the RPA on formation and cohesion (on PBEsol's orbitals) run on SrTiN2 [P4/nmm] finished: cohesive energy E_coh from ACFDT-RPA = 5.30 eV per atom
r2SCAN+U run on NbV3O8 [Immm] finished: largest local moment = 1.42 μB, μ_0M = 0.37 T, energy gain of the FM state over the most stable alternative spin configuration = 6 meV per magnetic atom
r2SCAN+U run on FeVOF6 [Ima2] finished: V/N = 13.8 A^3/atom
r2SCAN run on Ba3CuMnSbO9 [Cmc21] finished: V/N = 13.4 A^3/atom
PBE run on LiB4N4 [P-6m2] finished: modulus of elasticity in shear = 94 GPa, elastic modulus (E) = 228 GPa
r2SCAN run on B2 YMg [Pm-3m] finished: modulus of elasticity in shear = 26 GPa, elastic modulus (E) = 64 GPa; vs observed: shear modulus = 26.8 GPa (Voigt average from measured stiffnesses)
r2SCAN+rVV10 run on KTaCl6 [P312] finished: magnetization M = 0.00 Bohr magnetons per atom
r2SCAN+rVV10 run on BiMgO2Cl [Amm2] finished: magnetization M = 0.00 Bohr magnetons per atom
r2SCAN run on NaBa2ScO2(O2)2 [C2] finished: magnetization M = 0.00 Bohr magnetons per atom
PBE run on NaBrF2 [R-3m] finished: heat of formation = -1.68 eV per atom
HSE06 run on Li2MnS2 [I2_12_12_1] finished: theoretical smallest direct gap = 3.91 eV
r2SCAN+U+rVV10 run on VBr3 (vanadium(III) bromide) [R-3c] finished: largest local moment = 1.92 μB, μ_0M = 0.23 T, energy gain of the FM state over the most stable alternative spin configuration = 13.7 meV per magnetic atom
r2SCAN+rVV10 run on CrF2 (chromium difluoride) [P2_1/c] finished: largest local moment = 3.09 μB, μ_0M = 1.22 T, energy gain of the FM state over the most stable alternative spin configuration = 1.1 meV per magnetic atom; vs observed: ordered moment = 3.96 μB (distorted rutile, for Cr)
r2SCAN+rVV10 run on RbZn4As3 [P6_3/mmc] finished: B_0 = 51 GPa
optB86b-vdW run on RbAlI4 [P42/nmc] finished: theoretical energy gap = 2.88 eV
r2SCAN run on chalcocyanite (copper(II) sulfate) finished: V/N = 11.3 A^3/atom; vs observed: volume = 11.36 Å³/atom (diffraction)